delafossite CuInO₂, under biaxial strain of +1.5% in the (112̄0) plane
functional: DFT (PBE)
remark: without LO-TO splitting
highest zone-center phonon: 593 cm-1
experiment: unstrained CuInO2 (3-layer polytype, R-3m): highest zone-centre phonon 678 cm⁻¹ (powder, Raman)

InGa₃Al₂N₆ [P4̄m2], under biaxial strain of -1.5% in the (110) plane
functional: PET-OMat-S (machine-learned potential)
remark: without LO-TO splitting
highest zone-center phonon: 760 cm-1

ordered Sc₀.₅In₀.₅N [R3̄m], under biaxial strain of -2.4% in the (0001) plane
functional: PET-OMAD-S (machine-learned potential)
remark: without LO-TO splitting
highest zone-center phonon: 605 cm-1

TiO₂ [P4₂/nmc]
functional: DFT (PBE)
remark: without LO-TO splitting
highest zone-center phonon: 638 cm-1
experiment: TiO2 (P42/mnm): highest zone-centre phonon 828 cm⁻¹ (300 K, polarised Raman)

Sb₂Te₃ [R3̄m], under biaxial strain of +2% in the (0001) plane
functional: PET-OMat-S+D3(BJ) (machine-learned potential)
remark: without LO-TO splitting
highest zone-center phonon: 155 cm-1
experiment: unstrained Sb2Te3 (rhombohedral, R-3m): highest zone-centre phonon 165 cm⁻¹ (Raman spectroscopy)

ordered Mg₀.₅Zn₀.₅S [P3m1]
functional: PET-MAD-S 1.6 (machine-learned potential)
remark: without LO-TO splitting
highest zone-center phonon: 362 cm-1

Li₄SbTaO₆ [C2]
functional: MACE-MPA-0 (machine-learned potential)
remark: without LO-TO splitting
highest zone-center phonon: 657 cm-1

WC-type NbN, under biaxial strain of +2% in the (0001) plane
functional: DFT (PBEsol)
remark: without LO-TO splitting
highest zone-center phonon: 524 cm-1

K4ZnBiAs [R3m]
functional: PET-OMAD-S (machine-learned potential)
remark: without LO-TO splitting
highest zone-center phonon: 301 cm-1

NdAl₂BO₆ [R32]
functional: MACE-MPA-0 (machine-learned potential)
remark: not the ground state; without LO-TO splitting
highest zone-center phonon: 877 cm-1

Cu3Au-type Ni₃Pt
functional: vdW-DF2
remark: without LO-TO splitting
highest zone-center phonon: 216 cm-1

ZnGeN₂ [P3m1], under biaxial strain of +1.5% in the (0001) plane
functional: PET-OMat-S+D3(BJ) (machine-learned potential)
remark: without LO-TO splitting
highest zone-center phonon: 739 cm-1
experiment: unstrained ZnGeN2 (Pna21): highest zone-centre phonon 785.9 cm⁻¹ (single crystal, polarized micro-Raman)

ordered GaP₀.₅As₀.₅ [P3m1], under biaxial strain of -3% in the (101̄0) plane
functional: DFT (PBEsol)
remark: without LO-TO splitting
highest zone-center phonon: 374 cm-1

MgAl₃ [Cmmm], under biaxial strain of +3% in the (001) plane
functional: DFT (PBEsol)
remark: without LO-TO splitting
highest zone-center phonon: 305 cm-1

PtSe₂, atomically thin sheet, +1% in-plane uniaxial strain perpendicular to the shortest lattice vector, other dimensions fixed
functional: GFN1-xTB (tight binding)
remark: without LO-TO splitting
highest zone-center phonon: 217 cm-1

SiBr3 [C2/m]
functional: r2SCAN+D3(BJ)
remark: without LO-TO splitting
highest zone-center phonon: 554 cm-1

anti-CdCl2-type Cs₂O
functional: DFT-LDA
remark: without LO-TO splitting
highest zone-center phonon: 325 cm-1

BaSc2TiO6 [Imm2]
functional: DFT (PBEsol)
remark: without LO-TO splitting
highest zone-center phonon: 723 cm-1

NaAgH₂O₂ [Pm]
functional: MACE-MPA-0 (machine-learned potential)
remark: without LO-TO splitting
highest zone-center phonon: 3668 cm-1

CuTiO₂ [R3̄m]
functional: CHGNet 0.3.0 (machine-learned potential)
remark: without LO-TO splitting
highest zone-center phonon: 504 cm-1

CsRu₂O₆ [Fd3̄m]
functional: MACE-MPA-0 (machine-learned potential)
remark: without LO-TO splitting
highest zone-center phonon: 595 cm-1

Ga₃PAsSb [P3m1]
functional: PET-OMAD-S (machine-learned potential)
remark: without LO-TO splitting
highest zone-center phonon: 346 cm-1

rock-salt HfC, under biaxial strain of -1.5% in the (110) plane
functional: MACE-MPA-0 (machine-learned potential)
remark: without LO-TO splitting
highest zone-center phonon: 432 cm-1

Mg₂YNbO₆ [Cc]
functional: MACE-MPA-0 (machine-learned potential)
remark: without LO-TO splitting
highest zone-center phonon: 747 cm-1

CaCd₂AsBi [P3m1]
functional: PET-OMAD-S (machine-learned potential)
remark: without LO-TO splitting
highest zone-center phonon: 163 cm-1

SnZn₂Se₃ [Immm]
functional: MACE-MPA-0 (machine-learned potential)
remark: without LO-TO splitting
highest zone-center phonon: 142 cm-1

ScZnAlO4 [R3m], -3% biaxial strain in the (0001) plane
functional: DFT (PBEsol)
remark: without LO-TO splitting
highest zone-center phonon: 713 cm-1

ordered Si₀.₅Ge₀.₅ [Pmna], under biaxial strain of -1% in the (001) plane
functional: GFN1-xTB (tight binding)
remark: without LO-TO splitting
highest zone-center phonon: 446 cm-1
experiment: Si0.5Ge0.5 (diamond-type random alloy, Fd-3m): highest zone-centre phonon 490 cm⁻¹ (film, 300 K, Raman scattering)

rock-salt ScN [Fm-3m], +1.5% biaxial strain in the (001) plane
functional: SevenNet-0 (machine-learned potential)
remark: without LO-TO splitting
highest zone-center phonon: 236 cm-1
experiment: ScN (Fm-3m): highest zone-centre phonon 340.7 cm⁻¹ (film, spectroscopic ellipsometry)

ordered Ta₀.₅Nb₀.₅As [Pm]
functional: PET-OMAD-S (machine-learned potential)
remark: without LO-TO splitting
highest zone-center phonon: 289 cm-1

Li₃Ge [Fm3̄m]
functional: DFT (PBEsol)
remark: without LO-TO splitting
highest zone-center phonon: 400 cm-1

BaY2HfO6 [R32]
functional: MACE-MPA-0 (machine-learned potential)
remark: without LO-TO splitting
highest zone-center phonon: 652 cm-1